crystal  symmetry  case  theory  result  observed
Cd6 Hg1 Te7  R3m, #160  -  RPBE  volume 38.1 Å³ per atom  -
Hf1 Nb2 O8 Ti1  Pm, #6  at 8 gigapascals  r2SCAN  longest distance from O to its first shell of neighbours 2.082 Å; change in volume -3.117 %  -
cubic perovskite CsCdBr3  Pm-3m  -  r2SCAN  lattice constant a 5.549 Å; density 4.713 g/cm³; mean distance to the nearest neighbour 3.005 Å  a = 5.33 Å (diffraction); CsCdBr3 (hexagonal, P63/mmc): density 4.77 g/cm³
Ge1 O4 Si1  Cmmm, #65  -  LDA  calculated band gap 3.40 eV  -